First-principles data

[GFN1-xTB (tight binding)] SnSi₅Ge₅C [Pm, no. 6]: atomic volume = 21.5 A^3/atom
[GGA-PBEsol] hexagonal sodium bismuthide [P6₃/mmc, no. 194]: atomic volume = 30.5 A^3/atom
[rev-vdW-DF2] SnGeS₃ [P2₁/c, no. 14]: atomic volume = 24.4 A^3/atom; vs expt.: volume 24.47 Å³/atom (diffraction)
[PET-MAD-S 1.6+D3(BJ) (machine-learned potential)] Sc₅AlIn₂N₈ [P2, no. 3]: atomic volume = 11.1 A^3/atom
[r2SCAN+D3(BJ)] ZrSn3S8 [P2/m]: atomic volume = 23.0 A^3/atom
[GGA-PBEsol] SrCa₃Hf₂Sn₂O₁₂ [P4̄, no. 81]: atomic volume = 12.8 A^3/atom
[PET-OMat-S (machine-learned potential)] Ir₃Pd [Pm3̄m, no. 221]: atomic volume = 14.7 A^3/atom
[GGA-PBEsol] cesium germanium trichloride [R3m, no. 160]: atomic volume = 29.8 A^3/atom
[rev-vdW-DF2] Sr₂PdO₃ [Immm, no. 71]: atomic volume = 15.2 A^3/atom; vs expt.: volume 15.05 Å³/atom (diffraction)
[GGA-PBEsol] CSi₃ [R3m, no. 160]: atomic volume = 14.2 A^3/atom
[MACE-MPA-0+D3(BJ) (machine-learned potential)] 1T-hafnium diselenide: atomic volume = 23.9 A^3/atom
[Stillinger-Weber (force field)] Cd₅ZnSe₃Te₃ [Cm, no. 8]: atomic volume = 29.8 A^3/atom
[EAM (force field)] Mo₆AlPt [Pm3̄, no. 200]: atomic volume = 16.2 A^3/atom
[GGA-PBEsol] InBNSb [P3m1, no. 156]: atomic volume = 17.2 A^3/atom
[GGA-PBEsol] chromium metal [Im3̄m, no. 229]: atomic volume = 11.1 A^3/atom; vs expt.: volume 11.99 Å³/atom (diffraction)
[PET-OMat-S (machine-learned potential)] VCoSi [F4̄3m, no. 216]: atomic volume = 13.3 A^3/atom; vs expt.: VCoSi (Pnma): volume 12.23 Å³/atom (293 K, diffraction)
[GGA-PBEsol] costibite CoSbS [Pmn21]: atomic volume = 16.4 A^3/atom; vs expt.: volume 17.15 Å³/atom (diffraction)
[PET-MAD-S 1.6 (machine-learned potential)] Y₂AlIn₅ [I4/mmm, no. 139]: atomic volume = 23.6 A^3/atom
[Stillinger-Weber (force field)] CdZn₂TeSe₂ [P3m1, no. 156]: atomic volume = 26.2 A^3/atom
[SevenNet-0 (machine-learned potential)] Cs₂PbCdBrCl₅ [Pmmm, no. 47]: atomic volume = 34.9 A^3/atom
[PET-OMat-S (machine-learned potential)] alpha-nickel monosulfide: atomic volume = 13.3 A^3/atom; vs expt.: volume 13.71 Å³/atom (300 K, diffraction)
[PET-OMAD-S (machine-learned potential)] gallium(III) arsenide: atomic volume = 22.7 A^3/atom; vs expt.: volume 22.59 Å³/atom (diffraction)
[GGA-PBE] Ba₃Sr₃Pb₂S₂ [P4̄m2, no. 115]: atomic volume = 41.1 A^3/atom
[PBEsol+D3(BJ)] NaCl-type calcium telluride: atomic volume = 29.9 A^3/atom; vs expt.: volume 31.93 Å³/atom (diffraction)